Computed values

GGA-PBEsol predicts that tetragonal NiCoFe2 (space group #123) (-3% biaxial strain in the (110) plane) (remark: doubtful) has a strain energy of 28.58 meV/atom. SevenNet-0 (machine-learned potential) predicts that tetragonal Y2ZnSiN4 (space group #121) has a K0 of 122 GPa. HSE predicts that tetragonal AlBa3O4F (space group #140) has a cell volume per atom of 16.7 Å3/atom. SevenNet-0 (machine-learned potential) gives W4CuAgGa2 (space group Pm) (-1.5% biaxial strain in the (001) plane) (remark: doubtful: it relaxed to a cell whose proportions differ from the given one's by over 8%) a strain energy of 5.921 meV/atom and a mean in-plane stress σ∥ (positive = tensile) of -4.180 GPa. r2SCAN+rVV10 predicts that orthorhombic C3H20N4S10 (space group #42) has a formation enthalpy of -0.22 eV/atom. r²SCAN gives Mg6RhPt5 (space group Cmmm) (-4.5% uniaxial strain along [010]) a lattice parameter a of 4.248 Å, a b lattice parameter of 12.40 Å, a length of lattice vector c of 6.923 Å, a mass density of 11.15 g/cm3, an average nearest-neighbor distance of 2.684 Å and a minimum first-shell distance around Mg of 2.673 Å. GGA-PBEsol gives rhombohedral Pb2GaNiO6 (space group #146) a formation enthalpy of -1.12 eV/atom. PBEsol+DMFT gives tetragonal AlCu14Mn (space group #123) a largest lasting magnetic moment of any d shell in the paramagnetic regime of 3.523 μ_B and an instantaneous d-shell moment (maximum over sites) of 3.651 μ_B. GGA-PBEsol predicts that orthorhombic Mg8SeTe7 (space group #25) (+4.5% uniaxial strain along [010]) has a mh* (harmonic average over directions) of 0.418 m_0, a strain energy of 6.272 meV/atom and a longitudinal stress in uniaxial tension (+) or compression (−) of 1.355 GPa. r²SCAN predicts that tetragonal Ti5Se4 (space group #87) has an average DOS within approximately ±0.2 eV of the Fermi level of 0.718 states/eV per atom, a Hill shear modulus of 44.88 GPa, a Young's modulus E in the Hill approximation of 115.5 GPa, an elastic stiffness constant C11 of 131.8 GPa, an elastic stiffness constant C12 of 88.91 GPa and an elastic stiffness constant C13 of 50.67 GPa. HSE predicts that Pb3O4 (space group P42/mbc) (-2.4% uniaxial strain along [110]) has a computed band gap of 2.03 eV. As measured, unstrained Pb3O4 (P42/mbc) has a band gap of 2.1 eV (powder, optical). MS2 gives tetragonal Bi2O3 (space group #114) a computed band gap of 1.49 eV. In the lab, it shows a band gap of 2.58 eV (β, indirect). HSE03 gives triclinic W2Sc2BC2 (space group #1) (+1.6% biaxial strain in the (001) plane, other dimensions held) a computed band gap of 0.00 eV. optB88-vdW gives orthorhombic BiZr2Y2Sb (space group #65) (remark: doubtful: it includes the strain energy of another functional's geometry) a formation enthalpy of -0.71 eV/atom. MACE-MPA-0 (machine-learned potential) gives trigonal Ni2CoHf3Si3 (space group #156) a lowest zone-centre optic mode frequency (negative when imaginary) of 56.09 cm⁻¹. HSE predicts that tetragonal YSb2O4Cl (space group #123) has an average electron effective mass of 0.28 m_0. r2SCAN+D3(BJ) gives monoclinic Ge3S4Te2 (space group #12) a mass density of 4.568 g/cm3, an average nearest-neighbor distance of 2.485 Å, a lattice parameter a of 15.55 Å, a b lattice parameter of 3.414 Å, a length of lattice vector c of 8.790 Å and a conventional-cell β of 110.4 deg. GGA-PBEsol predicts that tetragonal ZnMn (space group #123) (spins 120° spiral) has an average nearest-neighbor distance of 2.593 Å. HSE gives rhombohedral WIn6O12 (space group #148) a lattice parameter a of 9.517 Å, a length of lattice vector c of 8.950 Å, a mass density of 7.556 g/cm3, an average nearest-neighbor distance of 2.017 Å, a minimum first-shell distance around In of 2.072 Å and a longest In bond length in the first coordination shell of 2.292 Å. As measured, WIn6O12 (R-3) has a = 9.472, c = 8.939 Å (diffraction). HSE predicts that orthorhombic Ga3InPNSb2 (space group #25) (on the lattice of InGa3PNAs2) has a computed band gap of 0.00 eV. G0W0+BSE predicts that monoclinic Na2Se5 (space group #12) (+0.75% shear strain between [001] and [010]) has a median photon energy of the optical transitions of 3.407 eV. r2SCAN+rVV10 gives tetragonal Sn2YNaO6 (space group #123) (on the lattice of NaLaSn2O6) a mh* (harmonic average over directions) of 1.693 m_0. PBEsol+DMFT predicts that orthorhombic NiPt4Fe5 (space group #47) (+2.4% biaxial strain in the (001) plane) has a largest lasting magnetic moment of any d shell in the paramagnetic regime of 2.613 μ_B and an instantaneous d-shell moment (maximum over sites) of 2.831 μ_B. GGA-PBEsol gives orthorhombic Ba4SrCaN2Bi2 (space group #65) a cell volume per atom of 30.4 Å3/atom. PBE0 predicts that tetragonal VCu2NaS4 (space group #111) has a computed band gap of 2.76 eV. HSE predicts that triclinic Ga3In3NP4As (space group #1) has a cell volume per atom of 21.4 Å3/atom. SCAN+rVV10 gives tetragonal Pd8Rh (space group #139) (+1.5% biaxial strain in the (001) plane) an average DOS within approximately ±0.2 eV of the Fermi level of 2.071 states/eV per atom. PET-OMat-S (machine-learned potential) gives tetragonal Rh5Os4 (space group #139) (on the lattice of Os4Pt5) a Hill shear modulus of 135.9 GPa, a Young's modulus E in the Hill approximation of 339.1 GPa, an elastic stiffness constant C11 of 402.0 GPa, an elastic stiffness constant C12 of 104.8 GPa, an elastic stiffness constant C13 of 158.7 GPa and an elastic stiffness constant C33 of 368.6 GPa. PET-MAD-S 1.6 (machine-learned potential) gives Ir7Al (space group Fm-3m) a formation enthalpy of -0.20 eV/atom. r²SCAN predicts that tetragonal Cu2CsP (space group #141) (at 0.5 GPa) has a computed lowest direct bandgap of 1.294 eV. r2SCAN+rVV10 predicts that triclinic C22H8S6 (space group #2) (at 1 GPa) has a computed band gap of 1.03 eV. HSE06+D3 gives orthorhombic C5H3I2N (space group #42) (at 1 GPa) a lattice parameter a of 6.650 Å, a b lattice parameter of 16.82 Å, a length of lattice vector c of 6.095 Å, a mass density of 3.224 g/cm3, an average nearest-neighbor distance of 1.331 Å and a minimum first-shell distance around I of 2.094 Å. Experiment gives C5H3I2N (Fmm2) a = 6.804, b = 17.011, c = 6.196 Å (148 K, diffraction, on the paper's own axes).